Calculations on orthorhombic PbTi2O5 [Pmmn] (at 3 GPa) with DFT-PBEsol yield a lowest optical phonon frequency at Γ (imaginary shown as negative) of 32.87 cm-1, an ε∞ (isotropic average) of 6.466 and a static refractive index n(0) averaged over directions of 2.543.

With rev-vdW-DF2, we obtain for AuB [I4/mmm] an atomic volume of 14.4 Å^3/atom.

Calculations on tetragonal InGa5P6 [P-4m2] with DFT (LDA) yield a theoretical electronic band gap of 1.26 eV.

With EAM (force field), we obtain for tetragonal WPtAu [P4/nmm] (remark: doubtful: it relaxed to a cell whose proportions differ from the given one's by over 8%) a lowest optical phonon frequency at Γ (imaginary shown as negative) of 43.29 cm-1.

With GFN1-xTB (tight binding), we obtain for 4H-Ag (-1% biaxial strain in the (0001) plane) (remark: without LO-TO splitting) a highest-frequency Γ mode without LO–TO splitting of 160 cm-1.

Calculations on orthorhombic V2Mn3Al [Cmmm] (+0.8% uniaxial strain along [100]) with DFT-PBEsol (remark: doubtful) yield a theoretical electronic band gap of 0.00 eV.

Calculations on Zr2Ru [I4/mmm] with PET-OMAD-S (machine-learned potential) yield a modulus of rigidity (Hill average) of 62.29 GPa, a Young's modulus (Voigt–Reuss–Hill average) of 161.3 GPa, an elastic tensor component C11 of 253.2 GPa, an elastic tensor component C12 of 81.91 GPa, an elastic tensor component C13 of 81.28 GPa and an elastic tensor component C33 of 193.8 GPa.

Calculations on Rh2CdGa3 [Fmmm] with hybrid DFT (HSE06) yield a lowest optical phonon frequency at Γ (imaginary shown as negative) of 17.50 cm-1.

Calculations on TaPd2 [Immm] with DFT (r2SCAN) yield an atomic volume of 15.5 Å^3/atom. In experiments on TaPd2 (Immm), the volume is 15.36 Å³/atom (diffraction).

Calculations on tetragonal Sr4Cl3FAt4 [I-42m] with HSE06+D3 yield a density of 5.740 g cm⁻³, a mean distance to the closest neighbouring atom of 3.043 Å, a cell length a of 6.710 Å, a c lattice constant of 16.91 Å and a d_avg (Sr site to first-shell neighbours) of 2.728 Å.

With DSH, we obtain for rhombohedral In2BAl2N5 [R3m] a theoretical smallest direct gap of 2.237 eV.

Calculations on tetragonal RuCo2Si3 [P4/mmm] with PET-OMAD-S (machine-learned potential) yield an atomic volume of 11.1 Å^3/atom.

With PBEsol on HSE06 bands+SOC, we obtain for tetragonal MgGeP2 [P-4m2] a hole mobility in the ab plane at 300 K of 79.23 cm²/(V s), a c-axis μp at 300 K of 40.52 cm²/(V s), a hole mobility along the stress direction at 300 K of 79.23 cm²/(V s) and an average hole mobility perpendicular to the stress at 300 K of 59.87 cm²/(V s).

Calculations on rock-salt ZrC [Fm-3m] (-3% biaxial strain in the (110) plane) with hybrid DFT (HSE06) yield a theoretical electronic band gap of 0.00 eV.

With vdW-DF3-opt2, we obtain for Ca4Au4Bi3As [Imm2] an atomic volume of 25.2 Å^3/atom.

With DSH, we obtain for orthorhombic Li2BaGeSe2S2 [Fmm2] a theoretical smallest direct gap of 3.650 eV.

Calculations on Ga4PAs3 [Pmm2] with AM05 yield an E_f of -0.35 eV per atom.

With DFT (r2SCAN), we obtain for Os2B3 [P63/mmc] a bulk elastic modulus of 360 GPa. In experiments on Os2B3 (P63/mmc), the bulk modulus is 396 GPa (equation of state).

Calculations on M-YTaO4 [C2/c] (+1% uniaxial strain along [100]) with DFT-PBEsol yield an atomic volume of 12.1 Å^3/atom. As measured, unstrained YTaO4 (P2/c) has a volume of 12.25 Å³/atom (diffraction).

Calculations on hexagonal WNi3 [P6_3/mmc] with optB88-vdW yield an atomic volume of 11.9 Å^3/atom.

Calculations on monoclinic MnRh2 [C2/m] with DFT-PBEsol (remark: not the ground state) yield a bulk elastic modulus of 212 GPa.

With DFT-PBEsol, we obtain for rhombohedral B7P2Bi3Sb2 [R3m] a lowest optical phonon frequency at Γ (imaginary shown as negative) of 40.82 cm-1.

With SevenNet-l3i5 (machine-learned potential), we obtain for monoclinic MgPb3S4 [C2/m] an E_f of -0.73 eV per atom.

With DFT-PBEsol, we obtain for Cu3Au-type MnZn3 (remark: not the ground state) a lowest optical phonon frequency at Γ (imaginary shown as negative) of 155.6 cm-1.